First-principles data

Mn2PbSn2O8 [C2, No. 5] was studied in PBE+U, where its formation energy equals -1.49 eV/atom.
Within MACE-MPA-0 (machine-learned potential), ordered ZnS0.5Se0.5 [R-3m, No. 166] is found to have a lowest optical phonon at the zone centre (negative if imaginary) of -68.82 cm⁻¹.
Within rev-vdW-DF2, Mo2STe3 [P3m1] (-2% biaxial strain in the (0001) plane) is found to have a lattice constant a of 3.369 Å, a lattice constant c of 13.74 Å, a density of 7.457 g/cm³, a mean distance to the nearest neighbour of 2.620 Å, a shortest distance from Mo to its first shell of neighbours of 2.439 Å and a longest distance from Mo to its first shell of neighbours of 2.724 Å.
Within hybrid DFT (HSE06), ordered Hf0.5Ti0.5O2 [I-4m2, No. 119] ((001) plane strained biaxially by -2.4%) is found to have a theoretical smallest direct gap of 4.268 eV.
Measurements on SiO2 (P3221) find a volume of 12.56 Å³/atom (298 K, diffraction). Within PBE+D4, β-cristobalite silica [I-42d, No. 122] is found to have a volume of 14.3 Å³/atom.
Ba2TiPbO6 [P4/mmm] was studied in DFT (PBEsol), where its formation energy equals -2.46 eV/atom.
BaPbTi2O6 [I4mm] was studied in DFT (LDA) (remark: doubtful: it includes the strain energy of another functional's geometry), where its formation energy equals -3.04 eV/atom.
Within MACE-MPA-0 (machine-learned potential), In2GaAl4P7 [Imm2] is found to have a bulk modulus of 86 GPa.